First-principles data

Within HSE06, VPO5 (space group C2/m) (+3% [010]/[100] shear strain) is found to have a calculated minimum direct band gap of 3.562 eV.
cubic perovskite BaZrO3 was studied in PBE, where its E_form equals -3.29 eV/atom. In the lab, it shows a formation enthalpy of -1780 kJ/mol (298 K, Barin's thermochemical tables).
Within PBE, Ba3ZrTi2O9 (space group Cmmm) (+3% uniaxial strain along [100], other dimensions held) is found to have a calculated minimum direct band gap of 2.078 eV.
RuGe (space group P63/mmc) was studied in PBEsol, where its volume equals 18.1 Å^3/atom.